Computed values

compound; space group; case; method; remark; result; measured
IrCoPd2As2; Pmn21; -; DFT (PBE); -; "lattice constant a 3.776 Å; lattice constant b 6.668 Å; lattice constant c 7.079 Å"; -
aluminum arsenide; -; (110)-oriented surface, t_film = 12.2 Å; vdW-DF-C09; -; ionization potential 5.29 eV; AlAs (F-43m): ionisation energy 6 eV
orthorhombic WTaN2; Pmn21; (100)-oriented surface, t_film = 4.6 Å; WC; -; density of states within about 0.2 eV of the Fermi level 0.325 states/eV per atom; -
trigonal MoSiC2; P3m1; neutral Mo-site vacancy (site 1 of 2), vs. pure elements, 32 atoms/cell; DFT (r2SCAN); -; formation energy 3.31 eV; -
tetragonal ZrHfN2; P4/mmm; substitutional Pb impurity at the Zr site, biaxial ε∥ = +1% on (001), 6.25% Pb; DFT (r2SCAN); -; density of states within about 0.4 eV of the Fermi level 0.315 states/eV per atom; -
zinc-blende SiGe; -; (110)-oriented surface, hydrogen-terminated film, 9.8 Å thick; DFT (PBE); -; theoretical smallest direct gap 1.163 eV; -
rhombohedral LaNaTe2; R-3m; (10-10)-oriented surface, t_film = 5.3 Å; DFT (r2SCAN); -; electron affinity 3.83 eV; -
rhombohedral copper gallium disulfide; R-3m; substitutional Hg impurity at the Ga site, on 1 of 7 sublattice sites; vdW-DF; doubtful: it includes the strain energy of another functional's geometry; substitution energy 1.16 eV; -
monoclinic Si3CGe2; Cm; substitutional Al impurity at the Si site (site 2 of 6), on 1 of 18 sublattice sites; DFT (PBE); -; density of states within about 0.4 eV of the Fermi level 0.090 states/eV per atom; -
monoclinic GeSnSi4N8; Pm; -; MACE-MPA-0 (machine-learned potential); -; "shear modulus (Hill average) 80.66 GPa; Young's modulus (Hill average) 208.5 GPa; highest zone-centre vibration of the computed cell 976.6 cm⁻¹; energy of mixing from GeSi5N8 and GeSn5N8 in the Pm structure 53.51 meV/atom; Poisson's ratio (Hill average) 0.292; Vickers hardness (empirical estimate) 12.18 GPa"; -
tetragonal hafnium germanate; I41/a; -; DFT (PBEsol); -; "lattice constant a 4.867 Å; lattice constant c 10.48 Å"; a = 4.849 Å (scheelite, X-ray diffraction)
orthorhombic BZO; Cmmm; substitutional N impurity at the O site (site 2 of 2), biaxial ε∥ = +0.8% on (110), 4.17% N; DFT (PBE); -; "lattice constant a 5.953 Å; lattice constant b 6.027 Å; lattice constant c 4.262 Å; mean distance from the doped site to its 2 nearest neighbours 2.165 Å; change in volume per atom 0.097 %"; -
orthorhombic Sn3PbO4; Amm2; freestanding sheet, 2 layers thick; DFT (LDA); doubtful; electron affinity 4.05 eV; -
fcc ruthenium metal; -; substitutional Ni dopant, on 1 of 27 sublattice sites; MACE-MPA-0 (machine-learned potential); -; substitution energy 0.19 eV; -
monoclinic Al6InScN8; Cm; -; DFT (PBEsol); -; "mean distance from In to its 4 nearest neighbours 2.103 Å; mean distance from Sc to its 4 nearest neighbours 2.043 Å"; -
ferroelectric orthorhombic zirconium dioxide; -; neutral O-site vacancy (3-fold site), supercell size: 24 atoms, chemical potential limit: O-rich; DFT (LDA); doubtful: it includes the strain energy of another functional's geometry; formation energy 6.70 eV; -
titania(B); C2/m; (110)-oriented surface, t_film = 3.6 Å; DFT (r2SCAN); -; ionization potential 7.85 eV; TiO2 (P42/mnm): ionisation energy 8 eV ((110) face)
monoclinic Ge4S3Se5; C2; (100)-oriented surface, t_film = 5.1 Å; PBE0@PBE; -; electron affinity 3.80 eV; -
rhombohedral CoPtO2; R-3m; -; DFT (PBEsol); -; volume 10.1 Å³/atom; -
monoclinic MoFeSi2; P21; (100)-oriented surface, t_film = 14.0 Å; DFT (PBEsol); -; surface energy 2.98 J/m2; -
orthorhombic AuCoTi2Ge2; Pmn21; -; DFT (PBEsol); -; "lattice constant a 3.790 Å; lattice constant b 6.306 Å; lattice constant c 7.405 Å; density 9.325 g/cm³; mean distance to the nearest neighbour 2.468 Å; shortest distance between two atoms 2.394 Å"; -
tetragonal Hg4CdTe5; I-4m2; -; SevenNet-l3i5 (machine-learned potential); -; formation energy -0.23 eV/atom; -
MgCd2ZnS4; P3m1; under +0.5% of biaxial strain in the (0001) plane; DFT (LDA); -; "theoretical widest gap near the Fermi level 1.348 eV; theoretical gap between filled and empty levels 1.348 eV"; -
NaTaO3; R-3; -; r²SCAN+D3(BJ); -; bulk modulus 94 GPa; -